crystal; space group; system; method; remark; work function [eV]; measured
InSbTe3; R3m; sheet, 3 layers; LDA; doubtful; 5.16; -
tetragonal Ge1 La1 Pt2 Si1; #129; (100) surface plane, 4.4 Å slab; GGA-PBE; -; 4.09; -
1T-TiSe2; -; 2D form, 3-layer stack; rSCAN; doubtful; 5.52; -
tetrataenite (FeNi); -; (110) surface plane, 7.0 Å slab; GGA-PBE; -; 4.58; -
Au1 In1; -; (110)-cut slab, t ≈ 8 Å, outermost Au atoms replaced with Ag; GGA-PBE; -; 4.22; -
trigonal Re1 S1 Se1; #164; 2D form, 3-layer stack; LDA; doubtful; 4.35; -
HfWCN; P3m1; (11-20) surface, 7.4 Å film; GGA-PBEsol; -; 4.24; -
zinc-blende GaBi; -; (110) surface plane, 6.7 Å slab; GGA-PBEsol; -; 4.25; -
HfSnS2Se2; Pm; sheet, 2 layers; optB88-vdW; doubtful; 6.32; -
B1 InN; -; (001) surface plane, 7.0 Å slab; LDA; -; 4.62; -
Au; -; (110) surface plane, 13.0 Å slab; r²SCAN+SOC; -; 4.97; work function 5.37 eV (fcc, (110) face)
Al9 Rh2; -; (001)-cut slab, approximately 9 Å thick; GGA-PBEsol; -; 4.44; -
tetragonal Ca1 Mn1 Si1; #129; (100) surface plane, 3.9 Å slab; LDA; -; 2.91; -
MoNi; -; (110) film, about 11 Å thick ({100} on the underlying cubic axes), with Pt for the outermost Ni; r²SCAN; -; 4.76; -
orthorhombic ordered Hf0.5Ti0.5Si2; #38; (010) surface plane, 5.4 Å slab; GGA-PBEsol; -; 4.54; -
L12 Ni3Fe; Pm-3m; (111) surface, 6.1 Å film; GGA-PBE; -; 5.00; -
FeB-type TiSi; -; (001) surface plane, 9.9 Å slab; r²SCAN; -; 4.12; -
Ca2N; R-3m; (11-20) surface, 3.6 Å film; WC; doubtful; 2.09; Ca2N (R-3m): work function 3.5 eV (photoemission)
Hf1 O4 V1; -; (110)-cut slab, approximately 7 Å in thickness, {100}-oriented in the parent tetragonal frame, sulfur in place of the outermost oxygen; r²SCAN; -; 6.24; -
Al2 Ti1; -; (010)-cut slab, t ≈ 12 Å, outermost Al atoms replaced with Ru; GGA-PBEsol; -; 4.42; -
orthorhombic ordered Zr0.5Ti0.5Si; #31; (010) surface plane, 13.5 Å slab; GGA-PBEsol; -; 2.65; -
monoclinic ordered MnSi0.5Ge0.5; #4; (001) surface plane, 4.6 Å slab; r²SCAN; -; 4.33; -
CaF2-type PtAl2; -; (110) surface plane, 12.6 Å slab; rSCAN; -; 4.63; -
VHfS4; P2/m; sheet, 1 layer; r²SCAN+rVV10; -; 6.15; -